Q: What does PBEsol give for Co4GeSi3 (space group R3) (-0.75% (0001) biaxial strain)?
A: The mean atomic volume is 10.8 Å³/atom.

Q: What does PET-OMAD-S (machine-learned potential) give for TiSnPb2O6 (space group Amm2) (+1% (001) biaxial strain)?
A: The mean atomic volume is 13.2 Å³/atom.

Q: What does PET-OMat-S (machine-learned potential) give for TiZrSr2O6 (space group Amm2) (under an applied pressure of 2 GPa)?
A: The mean atomic volume is 13.5 Å³/atom.

Q: What does PBEsol give for TiNi4SiO8 (space group F-43m) ([001] axis strained uniaxially by +1.6%)?
A: The mean atomic volume is 9.7 Å³/atom.

Q: What does SevenNet-l3i5 (machine-learned potential) give for Sn2PbCaO6 (space group Pmm2)?
A: The mean atomic volume is 14.0 Å³/atom.

Task: estimate the MACE-MPA-0 (machine-learned potential) result for LaLuO3 (space group P21/m).
Answer: mean atomic volume 14.6 Å³/atom

In the lab, unstrained Ca4Sb2O (I4/mmm) shows a volume of 25.53 Å³/atom (diffraction).
Task: estimate the r2SCAN result for anti-K2NiF4-type Ca4Sb2O (-3% (001) biaxial strain).
Answer: mean atomic volume 24.6 Å³/atom

Q: What does r2SCAN give for Al2InAs3 (space group P3m1) (-2% (0001) biaxial strain)?
A: The mean atomic volume is 23.9 Å³/atom.

Task: estimate the SevenNet-l3i5 (machine-learned potential) result for Sr4Te3Se (space group Pm-3m).
Answer: mean atomic volume 36.4 Å³/atom

Task: estimate the MACE-MPA-0 (machine-learned potential) result for Pb4SeSTe2 (space group P2/m).
Answer: mean atomic volume 32.0 Å³/atom

Task: estimate the GFN1-xTB (tight binding) result for CdI2-type zirconium diselenide (remark: doubtful: it relaxed to a cell whose proportions differ from the given one's by over 8%).
Answer: mean atomic volume 24.4 Å³/atom

Task: estimate the PET-MAD-S 1.6 (machine-learned potential) result for Ge2Sb2Se5 (space group Cm).
Answer: mean atomic volume 27.0 Å³/atom